DFT results

| compound | space group | system | functional | average volume per atom [Å^3/atom] | lab value |
|---|---|---|---|---|---|
| cubic TaNaO3 | Pm-3m, #221 | - | PBE | 12.6 | volume = 12.15 Å³/atom (diffraction) |
| V5ZrCN5 | P3m1, #156 | - | PET-MAD-S 1.6 (machine-learned potential) | 9.1 | - |
| FeSbS4 | Cmmm, #65 | - | PBE | 20.5 | - |
| B2 ScMg | Pm-3m, #221 | -1% strain applied along the [110] axis | r2SCAN | 23.2 | - |